Compound & Symmetry & System & Method & Mean atomic volume [A^3/atom] & measured \\
\hline
Ti-W compound TiW & Cmmm & +1% biaxial strain parallel to (010) & DFT (r2SCAN) & 16.2 & - \\
CSi14Sn & P-42m & - & GFN1-xTB (tight binding) & 20.8 & - \\
alpha-Ti & P63/mmc & at 2 GPa & MEAM (force field) & 17.3 & Ti (P63/mmc) at ambient pressure: volume 17.66 Å³/atom (diffraction) \\
bismuth indium gallium oxide Bi2InGaO6 & P-6m2 & - & DFT-PBE & 14.9 & - \\
palladium selenide Pd4Se & P-421c & +1% [001] uniaxial strain & DFT-PBEsol & 15.4 & - \\
zirconium titanium nickel silicide ZrTi2NiSi4 & Pm & - & DFT-PBEsol & 15.1 & - \\
Ta2Nb2VN5 & Imm2 & at 4 GPa & DFT-PBEsol & 10.1 & - \\
lead strontium tin oxide PbSrSn2O6 & P4/mmm & - & MACE-MPA-0 (machine-learned potential) & 13.9 & - \\
WMo2 & P-3m1 & +2.4% uniaxial strain along [0001] & EAM (force field) & 15.9 & - \\
modified-fluorite O2Ru & - & under an applied pressure of 3 GPa & GFN1-xTB (tight binding) & 9.6 & O2Ru (P42/mnm) at ambient pressure: volume 10.46 Å³/atom (diffraction) \\
IrNiCu2 & P4mm & - & DFT-PBE & 12.4 & - \\
ytterbium silicide YbSi & Cmcm & -0.8% [100] uniaxial strain & DFT (r2SCAN) & 22.8 & - \\